First-principles data

Crystal; Space group; Case; Theory; Volume per atom [Å³/atom]; experiment
Pd3Sn; P-6m2; +1.2% biaxial strain in the (0001) plane; LDA; 16.4; unstrained Pd3Sn (Pm-3m): volume = 15.71 Å³/atom (diffraction)